First-principles data

r²SCAN+rVV10 predicts that NaSnP (space group P63mc) has a volume of 25.8 Å³/atom. r2SCAN predicts that monoclinic NdTaO₄ (neodymium tantalate) (space group P2₁) has a volume of 13.3 Å³/atom. Experiment gives NdTaO4 (C2/c) a volume of 13.12 Å³/atom (diffraction). r2SCAN gives orthorhombic BaHgSe₄Ti (space group Ama2) a volume of 30.4 Å³/atom. r²SCAN+rVV10 gives tetragonal WSCl₄ (tungsten thiotetrachloride) (space group I4/m) a volume of 24.3 Å³/atom. Measurements on WSCl4 (P-1) find a volume of 26.27 Å³/atom (diffraction). HSE06 predicts that α-BiB3O6 (space group C2) has a volume of 11.8 Å³/atom. In the lab, BiB3O6 (C2) shows a volume of 11.13 Å³/atom (diffraction). optB86b-vdW predicts that KAgBr2 (space group R-3m) has a volume of 28.6 Å³/atom. r2SCAN predicts that rhombohedral O₂PtRh (space group R3̄m) has a volume of 11.9 Å³/atom. r2SCAN predicts that monoclinic LiZnVO₄ (lithium zinc vanadate) (space group Pc) has a volume of 13.0 Å³/atom. r2SCAN gives tetragonal AsLi₂Na (space group I4̄m2) a volume of 16.7 Å³/atom. r2SCAN gives tetragonal LaPtSn₃ (space group I4mm) a volume of 25.8 Å³/atom. r2SCAN gives tetragonal LiAlS₂ (lithium aluminum disulfide) (space group I4̄2d) a volume of 19.8 Å³/atom. r²SCAN+rVV10 gives LiBeB4N5 (space group C2/c) a volume of 9.2 Å³/atom.